Calculated properties

r2SCAN run on NdNiGe2 (Cmcm) finished: volume per atom = 18.5 A^3/atom
r2SCAN+rVV10 run on AgZn2AlTe4 (I-42m) finished: E_f = -0.46 eV per atom
r2SCAN run on Ti3GaC2 MAX phase finished: volume per atom = 12.5 A^3/atom
r2SCAN run on KSi3As3 (Pbam), (010) facet finished: specific surface energy = 0.31 J/m2
r2SCAN run on Ti2NbZn (P4/mmm) finished: volume per atom = 16.8 A^3/atom
r2SCAN+U run on ZnMnS2 (P3m1) finished: maximum local magnetic moment = 4.26 μB, magnetization = 0.00 T, FM stabilisation energy against the most favourable competing order = -76 meV per magnetic atom
HSE06 run on Tl2MoF5 (C2/c) finished: magnetic moment = 0.00 μB/atom
r2SCAN run on CuAlTeS (Cc), (110) facet finished: specific surface energy = 0.43 J/m2
r2SCAN run on Zr4CuGe (I422) finished: E_f = -0.44 eV per atom
AFQMC on cohesion (against r2SCAN) run on CuPt-ordered GaAlAs2 (R3m) finished: AFQMC correction to the cohesive energy = 0.07 eV per atom
r2SCAN run on BaSc2Si3O10 (P2_1/m) finished: E_f = -3.39 eV per atom
r2SCAN run on Th2C2Se (C2/c) finished: modulus of elasticity in shear = 55 GPa, Young's modulus (Y) = 141 GPa
r2SCAN run on Ti3Fe (Fm-3m) finished: volume per atom = 15.5 A^3/atom
r2SCAN run on SrSc2O (R-3m) finished: modulus of elasticity in shear = 23 GPa, Young's modulus (Y) = 61 GPa
r2SCAN run on La3Ni2Cu3 (Cmcm) finished: calculated density = 7.11 g/cm³, E_compound − E_competing phases = 7 meV atom⁻¹, E_coh = 4.32 eV per atom, DOS at the Fermi level = 0.67 per eV per atom
r2SCAN run on MoZn3 (Pm-3m) finished: modulus of elasticity in shear = 89 GPa, Young's modulus (Y) = 224 GPa
r2SCAN run on LiAgF2 (C2/m) finished: calculated density = 5.61 g/cm³, E_coh = 3.69 eV per atom
r2SCAN run on Ba3Cr2WO9 (P6_3/mmc) finished: maximum local magnetic moment = 2.27 μB, magnetization = 0.00 T, FM stabilisation energy against the most favourable competing order = -87 meV per magnetic atom
the RPA on formation and cohesion (on r2SCAN's orbitals) run on defect chalcopyrite mercury thiogallate finished: RPA cohesive energy = 3.10 eV per atom, random-phase-approximation (RPA) formation energy = -0.70 eV per atom
r2SCAN run on Lu2IrGe2 (C2/m) finished: volume per atom = 19.5 A^3/atom
r2SCAN+DMFT at 600 K with a fixed double counting, paramagnetic run on FeGe2 (I4/mcm) finished: DMFT-calculated electronic gap of the paramagnet = 0.0 eV, largest unscreened (instantaneous) local moment along one axis within DMFT = 1.90 μB, DMFT long-time local moment along one axis in the paramagnetic state, maximum over sites = 0.92 μB; vs experiment: band gap = 0 eV (metallic, no gap)
r2SCAN run on cation-ordered wurtzite Zn3WN4 finished: volume per atom = 12.2 A^3/atom
r2SCAN run on LiOsIr2 (Imm2) finished: volume per atom = 13.6 A^3/atom
r2SCAN run on MnFe2Al3 (P4/mmm), without spin polarization finished: volume per atom = 11.7 A^3/atom